CoIn3 (P4_2/mnm) / r²SCAN+rVV10 / volume: 20.2 Å³ per atom [observed: volume = 20.68 Å³/atom (diffraction)]
Hg2InGa (I-42d) / r²SCAN+rVV10 / volume: 23.5 Å³ per atom
SrCO3·H2O (Cmcm) / r²SCAN+rVV10 / volume: 11.7 Å³ per atom
HfAl2P2Se2 (P-3m1) / r2SCAN meta-GGA / volume: 23.6 Å³ per atom
Cu2ReBr6 (P21/c) / r²SCAN+rVV10 / volume: 24.7 Å³ per atom
Mg30CoFeO32 (P4/mmm) / r²SCAN+U / volume: 9.3 Å³ per atom
Ba2Sc8Ir5Cu3 (I4/mmm) / r2SCAN meta-GGA / volume: 22.5 Å³ per atom
pyrite-type CdSe2 / r²SCAN+rVV10 / volume: 24.4 Å³ per atom
KCu3Ni3Sc(P2O7)4 (P2) / HSEsol / volume: 10.7 Å³ per atom
RbGdO2 (R-3m) / r²SCAN+rVV10 / volume: 17.5 Å³ per atom [observed: volume = 17.79 Å³/atom (diffraction)]
Ba4Sc2Hf2O11 (I4/mmm) / r2SCAN meta-GGA / volume: 15.3 Å³ per atom
Li3Ti3Ta5Co8Si8 (R3m) / r2SCAN meta-GGA / volume: 13.2 Å³ per atom
BaAc5Te8 (I-4) / r²SCAN+rVV10 / volume: 35.9 Å³ per atom
Zr6Ge2Si9P (P-1) / r2SCAN meta-GGA / volume: 17.2 Å³ per atom
MgAlGe (Pnma) / r2SCAN meta-GGA / volume: 18.3 Å³ per atom
Ba2La5As3S4 (R-3m) / r2SCAN meta-GGA / volume: 29.3 Å³ per atom